Computed values

## rock-salt beryllia
MACE-MPA-0 (machine-learned potential) results
GH: 133.1 GPa
VRH Young's modulus: 330.8 GPa
elastic stiffness coefficient c11: 263.5 GPa
elastic stiffness coefficient c12: 189.5 GPa
elastic stiffness coefficient c44: 289.6 GPa
Poisson's ratio from the Hill-averaged bulk and shear moduli: 0.243
expt.: BeO (P63mc): shear modulus 165 GPa (polycrystal, 293 K), Young's modulus 400 GPa (ceramic, hot-pressed), Poisson's ratio 0.201 (isotropic average of measured elastic constants)

## La6InPb2 [P-62m, no. 189]
PET-OMat-S (machine-learned potential) results
GH: 11.06 GPa
VRH Young's modulus: 30.17 GPa
elastic stiffness coefficient c11: 53.20 GPa
elastic stiffness coefficient c12: 35.82 GPa
elastic stiffness coefficient c13: 31.56 GPa
elastic stiffness coefficient c33: 38.52 GPa

## Hf8Ru3Pt [P4/mmm, no. 123]
PET-OMat-S (machine-learned potential) results
GH: 63.62 GPa
VRH Young's modulus: 167.4 GPa
elastic stiffness coefficient c11: 274.3 GPa
elastic stiffness coefficient c12: 91.44 GPa
elastic stiffness coefficient c13: 108.3 GPa
elastic stiffness coefficient c33: 204.0 GPa

## VCo3 [I4/mmm, no. 139]
MACE-MPA-0 (machine-learned potential) results
GH: 105.8 GPa
VRH Young's modulus: 273.8 GPa
elastic stiffness coefficient c11: 319.1 GPa
elastic stiffness coefficient c12: 177.1 GPa
elastic stiffness coefficient c13: 171.8 GPa
elastic stiffness coefficient c33: 311.1 GPa

## Ta8Si [I4/mmm, no. 139]
PET-OMat-S (machine-learned potential) results
remark: doubtful: the cell is unstable against strain in DFT
GH: 47.91 GPa
VRH Young's modulus: 132.5 GPa
elastic stiffness coefficient c11: 225.7 GPa
elastic stiffness coefficient c12: 193.7 GPa
elastic stiffness coefficient c13: 152.7 GPa
elastic stiffness coefficient c33: 246.1 GPa

## W5Mo3 [P4/mmm, no. 123]
GGA-PBEsol results
GH: 149.4 GPa
VRH Young's modulus: 385.8 GPa
elastic stiffness coefficient c11: 535.9 GPa
elastic stiffness coefficient c12: 191.4 GPa
elastic stiffness coefficient c13: 194.7 GPa
elastic stiffness coefficient c33: 534.9 GPa

## NbPd6Cu [Cmmm, no. 65], atomic ordering with Cmmm symmetry
PET-OMat-S (machine-learned potential) results
GH: 62.68 GPa
VRH Young's modulus: 167.1 GPa
maximum zone-centre phonon frequency ω_max of the modelled cell: 218.7 cm⁻¹
energy difference ΔE with respect to the P4/mmm ordered configuration: 28.92 meV/atom
Poisson's ratio from the Hill-averaged bulk and shear moduli: 0.333
polycrystalline P-wave velocity: 4.797 km/s

## TlBiSTe [R3m, no. 160], keeping the KBiSTe lattice
SevenNet-0 (machine-learned potential) results
GH: 10.11 GPa
VRH Young's modulus: 26.57 GPa
elastic stiffness coefficient c11: 44.61 GPa
elastic stiffness coefficient c12: 18.61 GPa
elastic stiffness coefficient c13: 17.46 GPa
elastic stiffness coefficient c33: 26.34 GPa

## IrCoCu2Al6 [P3m1]
PET-OMat-S (machine-learned potential) results
GH: 72.94 GPa
VRH Young's modulus: 183.3 GPa
elastic stiffness coefficient c11: 214.7 GPa
elastic stiffness coefficient c12: 84.29 GPa
elastic stiffness coefficient c13: 65.59 GPa
elastic stiffness coefficient c33: 270.1 GPa

## Ba2TlVO6 [R-3, no. 148]
PET-OMAD-S (machine-learned potential) results
remark: doubtful: the cell is unstable against strain in DFT
GH: 23.94 GPa
VRH Young's modulus: 67.82 GPa
elastic stiffness coefficient c11: 167.8 GPa
elastic stiffness coefficient c12: 136.8 GPa
elastic stiffness coefficient c13: 99.00 GPa
elastic stiffness coefficient c33: 210.8 GPa

## BaPt2P [I41/amd, no. 141]
PET-OMat-S (machine-learned potential) results
GH: 11.84 GPa
VRH Young's modulus: 33.87 GPa
elastic stiffness coefficient c11: 125.4 GPa
elastic stiffness coefficient c12: 39.80 GPa
elastic stiffness coefficient c13: 57.32 GPa
elastic stiffness coefficient c33: 191.3 GPa

## SrCaCo4Al4N8 [P1, no. 1]
SevenNet-0 (machine-learned potential) results
GH: 39.16 GPa
VRH Young's modulus: 105.4 GPa
Poisson's ratio from the Hill-averaged bulk and shear moduli: 0.346
polycrystalline P-wave velocity: 5.937 km/s
aggregate shear-wave velocity VS: 2.884 km/s
Debye temperature ΘD from the average sound velocity: 428.3 K

## MnIr2 [Cmcm, no. 63]
SevenNet-0 (machine-learned potential) results
remark: not the ground state
GH: 42.14 GPa
VRH Young's modulus: 119.9 GPa
Poisson's ratio from the Hill-averaged bulk and shear moduli: 0.423
polycrystalline P-wave velocity: 4.220 km/s
aggregate shear-wave velocity VS: 1.543 km/s
Debye temperature ΘD from the average sound velocity: 217.8 K

## Ag3TlGa2Se6 [I-4, no. 82]
PET-MAD-S 1.6 (machine-learned potential) results
GH: 15.66 GPa
VRH Young's modulus: 42.65 GPa
elastic stiffness coefficient c11: 65.97 GPa
elastic stiffness coefficient c12: 45.80 GPa
elastic stiffness coefficient c13: 44.71 GPa
elastic stiffness coefficient c33: 59.99 GPa

## SrLi2SiTe4 [I222, no. 23]
PET-MAD-S 1.6 (machine-learned potential) results
GH: 15.15 GPa
VRH Young's modulus: 38.81 GPa
Poisson's ratio from the Hill-averaged bulk and shear moduli: 0.281
polycrystalline P-wave velocity: 3.340 km/s
aggregate shear-wave velocity VS: 1.845 km/s
Debye temperature ΘD from the average sound velocity: 197.3 K

## Ca2Li2STeF2 [P4mm, no. 99]
vdW-DF3-opt1 results
GH: 30.74 GPa
VRH Young's modulus: 77.45 GPa
elastic stiffness coefficient c11: 114.9 GPa
elastic stiffness coefficient c12: 18.41 GPa
elastic stiffness coefficient c13: 33.83 GPa

## SrPbV2O8 [P-3, no. 147]
PET-MAD-S 1.6+D3(BJ) (machine-learned potential) results
GH: 20.27 GPa
VRH Young's modulus: 49.27 GPa
elastic stiffness coefficient c11: 43.73 GPa
elastic stiffness coefficient c12: 1.33 GPa
elastic stiffness coefficient c13: 34.55 GPa
elastic stiffness coefficient c33: 108.8 GPa

## AlMo5 [Cmmm]
SevenNet-l3i5 (machine-learned potential) results
GH: 42.24 GPa
VRH Young's modulus: 119.1 GPa
Poisson's ratio from the Hill-averaged bulk and shear moduli: 0.410
polycrystalline P-wave velocity: 5.574 km/s
aggregate shear-wave velocity VS: 2.176 km/s
Debye temperature ΘD from the average sound velocity: 293.2 K

## MnMoCo6Ga4 [I4/mmm, no. 139]
SevenNet-0 (machine-learned potential) results
GH: 45.51 GPa
VRH Young's modulus: 125.7 GPa
elastic stiffness coefficient c11: 265.6 GPa
elastic stiffness coefficient c12: 100.1 GPa
elastic stiffness coefficient c13: 162.8 GPa
elastic stiffness coefficient c33: 200.2 GPa

## FeTi2Si2 [P4/mbm, no. 127]
SevenNet-0 (machine-learned potential) results
GH: 60.47 GPa
VRH Young's modulus: 159.3 GPa
elastic stiffness coefficient c11: 190.3 GPa
elastic stiffness coefficient c12: 102.3 GPa
elastic stiffness coefficient c13: 127.0 GPa
elastic stiffness coefficient c33: 231.1 GPa

## SiGe7 [P-4m2, no. 115]
PET-OMat-S (machine-learned potential) results
GH: 44.90 GPa
VRH Young's modulus: 107.3 GPa
elastic stiffness coefficient c11: 125.8 GPa
elastic stiffness coefficient c12: 13.86 GPa
elastic stiffness coefficient c13: 36.65 GPa
elastic stiffness coefficient c33: 101.8 GPa

## Y2Mn3NiSi4 [P-4m2, no. 115]
SevenNet-l3i5 (machine-learned potential) results
GH: 59.92 GPa
VRH Young's modulus: 154.3 GPa
elastic stiffness coefficient c11: 193.0 GPa
elastic stiffness coefficient c12: 89.60 GPa
elastic stiffness coefficient c13: 89.79 GPa
elastic stiffness coefficient c33: 168.8 GPa

## Ca3Ag2Sn [P4/mmm, no. 123]
HISS results
remark: doubtful
GH: 20.06 GPa
elastic stiffness coefficient c11: 57.10 GPa
elastic stiffness coefficient c12: 20.86 GPa
elastic stiffness coefficient c33: 54.69 GPa
Poisson's ratio from the Hill-averaged bulk and shear moduli: 0.267
polycrystalline P-wave velocity: 3.683 km/s

## Ag2TiS3 [Cmc21]
PET-OMat-S (machine-learned potential) results
GH: 12.89 GPa
VRH Young's modulus: 35.58 GPa
Poisson's ratio from the Hill-averaged bulk and shear moduli: 0.380
polycrystalline P-wave velocity: 3.925 km/s
aggregate shear-wave velocity VS: 1.725 km/s
Debye temperature ΘD from the average sound velocity: 203.9 K

## KHCl2 [R-3m], on the lattice of KHBr2
BEEF-vdW results
GH: 3.06 GPa
VRH Young's modulus: 7.37 GPa
elastic stiffness coefficient c11: 6.79 GPa
elastic stiffness coefficient c12: 1.64 GPa
elastic stiffness coefficient c13: 1.61 GPa

## Sr4In6O12S [I-43m, no. 217]
SevenNet-l3i5 (machine-learned potential) results
GH: 13.05 GPa
VRH Young's modulus: 36.27 GPa
elastic stiffness coefficient c11: 67.33 GPa
elastic stiffness coefficient c12: 48.55 GPa
elastic stiffness coefficient c44: 16.27 GPa
Poisson's ratio from the Hill-averaged bulk and shear moduli: 0.390

## LiZrCoSi [P-43m, no. 215]
MACE-MPA-0 (machine-learned potential) results
GH: 58.73 GPa
VRH Young's modulus: 153.1 GPa
maximum zone-centre phonon frequency ω_max of the modelled cell: 544.8 cm⁻¹
energy difference ΔE with respect to the F-43m ordered configuration: 146.8 meV/atom
Poisson's ratio from the Hill-averaged bulk and shear moduli: 0.303
polycrystalline P-wave velocity: 6.019 km/s

## CuCoSnSe4 [Imma, no. 74], keeping the CuCoSnS4 lattice
PET-OMat-S (machine-learned potential) results
GH: 19.29 GPa
VRH Young's modulus: 55.39 GPa
Poisson's ratio from the Hill-averaged bulk and shear moduli: 0.436
polycrystalline P-wave velocity: 4.827 km/s
aggregate shear-wave velocity VS: 1.627 km/s
Debye temperature ΘD from the average sound velocity: 209.7 K

## C12H24N2Se2 [P-1, no. 2]
rVV10 results
GH: 4.87 GPa
VRH Young's modulus: 12.88 GPa
Poisson's ratio from the Hill-averaged bulk and shear moduli: 0.324

## WFe3 [P4/mmm, no. 123]
MACE-MPA-0 (machine-learned potential) results
GH: 74.32 GPa
VRH Young's modulus: 198.1 GPa
elastic stiffness coefficient c11: 255.7 GPa
elastic stiffness coefficient c12: 172.2 GPa
elastic stiffness coefficient c13: 165.7 GPa
elastic stiffness coefficient c33: 259.2 GPa

## LuInO3 [R3c, no. 161]
r2SCAN meta-GGA results
GH: 66.80 GPa
VRH Young's modulus: 176.8 GPa
elastic stiffness coefficient c11: 284.0 GPa
elastic stiffness coefficient c12: 151.0 GPa
elastic stiffness coefficient c13: 113.7 GPa
elastic stiffness coefficient c33: 210.5 GPa

## Mn3Ge [Pm-3n, no. 223], keeping the Mo3Ge lattice
MACE-MPA-0 (machine-learned potential) results
GH: 38.54 GPa
VRH Young's modulus: 67.05 GPa
elastic stiffness coefficient c11: 65.24 GPa
elastic stiffness coefficient c12: -6.02 GPa
elastic stiffness coefficient c44: 40.61 GPa
Poisson's ratio from the Hill-averaged bulk and shear moduli: -0.130